{"formula": "triclinic Cs24Cr7NbO28", "sg": "P1", "xc": "HSE06", "ΔEf [eV/atom]": -1.75}
{"formula": "tetragonal Sr3CaTi4O12", "sg": "P4/mmm", "xc": "HSE06", "ΔEf [eV/atom]": -3.26}
{"formula": "ScNb2B6", "sg": "P6/mmm", "xc": "r2SCAN+rVV10", "ΔEf [eV/atom]": -0.90}
{"formula": "orthorhombic TaW3B4", "sg": "Pmm2", "xc": "r²SCAN", "density [g/cc]": 15.26, "energy relative to the most stable decomposition products [meV per atom]": 11, "energy of cohesion [eV/atom]": 7.58, "DOS(EF) [per eV per atom]": 0.31}
{"formula": "rhombohedral Sr3Sc4O9", "sg": "R3", "xc": "r2SCAN+rVV10", "magnetic moment per atom [μB/atom]": 0.00}
{"formula": "FeSi-type PtGa(1 1 0) surface", "xc": "r²SCAN", "work function φ [eV]": 4.80}
{"formula": "orthorhombic AuHgZn2As2Br2", "sg": "Pmma", "xc": "r²SCAN", "average volume per atom [Å³ per atom]": 27.8}
{"formula": "triclinic Lu24Cu23TiO72", "sg": "P-1", "xc": "r2SCAN+U", "ΔEf [eV/atom]": -2.32}
{"formula": "ZnGaAsS", "sg": "R3m", "xc": "G₀W₀@r2SCAN", "calculated Eg^G₀W₀ [eV]": 2.06}
{"formula": "chalcopyrite MgSiP2", "xc": "r2SCAN+rVV10", "average volume per atom [Å³ per atom]": 20.7, "measured": "volume = 20.65 Å³/atom (diffraction)"}
{"formula": "Fe2WO6", "sg": "Pbcn", "xc": "r2SCAN+U+rVV10", "density [g/cc]": 6.88, "energy relative to the most stable decomposition products [meV per atom]": 0}
{"formula": "Ag2BeSiO4", "sg": "I-4", "xc": "the study of doping limits (r2SCAN, against HSE06's band edges)", "n-type doping limit below the CBM [eV]": 0.63, "p-type doping limit above the VBM [eV]": 0.64}
{"formula": "tetragonal AgAlSnS4", "sg": "I-4", "xc": "r²SCAN", "density [g/cc]": 3.75, "energy relative to the most stable decomposition products [meV per atom]": 28, "energy of cohesion [eV/atom]": 3.78}
{"formula": "tetragonal HfTaN", "sg": "P4/nmm", "xc": "PBEsol", "modulus of elasticity in shear [GPa]": 109, "modulus of elasticity [GPa]": 284}
{"formula": "tetragonal Cu6TaNbTe8(1 0 2) surface", "sg": "P-4m2", "xc": "r2SCAN+rVV10", "remark": "perhaps lowered by a distortion", "surface energy σ [J m⁻²]": 0.69}
{"formula": "La3Pd6Al2", "sg": "Im-3m", "xc": "r²SCAN", "incompressibility [GPa]": 91}
{"formula": "CoNiSi4", "sg": "P4/mmm", "case": "(100) surface, no spin", "xc": "r²SCAN", "surface energy σ [J m⁻²]": 1.75}
{"formula": "Ba(SCN)2", "sg": "C2/c", "xc": "G₀W₀@r2SCAN", "calculated Eg^G₀W₀ [eV]": 6.58}
{"formula": "rhombohedral TlPrS2", "sg": "R-3m", "xc": "r²SCAN", "remark": "4f moments left out", "magnetic moment per atom [μB/atom]": 0.00}
{"formula": "BiSb3Se6", "sg": "P21/m", "xc": "r²SCAN", "density [g/cc]": 5.87, "energy relative to the most stable decomposition products [meV per atom]": 22, "energy of cohesion [eV/atom]": 2.81}
{"formula": "monoclinic Mg2ZnTe3(0 1 0) surface", "sg": "Cc", "xc": "r²SCAN", "non-dissociative CH4 adsorption energy with the r2SCAN functional [eV]": -0.17}
{"formula": "KY7Mo8F48", "sg": "P-1", "xc": "r2SCAN+U", "remark": "the magnetic order is undecided", "maximum local magnetic moment [μ_B]": 1.74, "μ0M [T]": 0.24, "E(lowest non-FM order) − E(FM) [meV per magnetic atom]": 0.0}
{"formula": "rhombohedral ScAlCO", "sg": "R-3m", "xc": "r²SCAN", "density [g/cc]": 3.58, "energy relative to the most stable decomposition products [meV per atom]": 15, "energy of cohesion [eV/atom]": 6.43}
{"formula": "tetragonal CdCl2", "sg": "I-42d", "xc": "HSE06", "calculated energy gap [eV]": 4.47, "measured": "CdCl2 (R-3m): band gap = 6.4 eV (single crystal, near-normal-incidence reflectance)"}